First-principles data

Calculations on an atomically thin sheet of ordered Hf0.75Zr0.25Se2 (+2.25% biaxial strain in its plane) with r2SCAN meta-GGA yield an E_vac − E_VBM of 6.17 eV.
Calculations on rhombohedral ScSbSe2Te (space group R3m, No. 160) with PET-OMat-S+D3(BJ) (machine-learned potential) yield an elastic constant C44 of 33.12 GPa.
With SevenNet-0 (machine-learned potential), we obtain for tetragonal ordered PbS0.6Te0.4 (space group I4/mmm, No. 139) a heat of formation of -0.47 eV/atom.
With DFT-LDA, we obtain for tetragonal HfTa2Fe (space group P4/mmm, No. 123) a magnetization M of 0.10 Bohr magnetons per atom.
With DFT (PBEsol), we obtain for rock salt GeSe a volume of 21.4 A^3/atom. Measurements on GeSe (Pnma) find a volume of 22.57 Å³/atom (diffraction).
Calculations on In3GaSbAs3 (space group Pm) with DFT (PBE) (remark: doubtful) yield a Debye temperature Θ_D from the average sound velocity of 228.3 K.
With r2SCAN+rVV10, we obtain for WMoO6 (space group Pmn21) (+1% biaxial strain in the (010) plane) a unit-cell parameter a of 3.758 Å, a unit-cell parameter b of 13.58 Å, a cell parameter along the c axis of 3.871 Å, a ρ of 6.319 g/cm³, an average nearest-neighbour interatomic distance of 1.778 Å and a minimum distance from O to its nearest neighbors of 1.674 Å.
Calculations on tetragonal SnSb (space group P4/mmm, No. 123) (-0.75% uniaxial strain along [110]) with r2SCAN meta-GGA (remark: doubtful) yield an average v_F of 12.09 10⁵ m/s.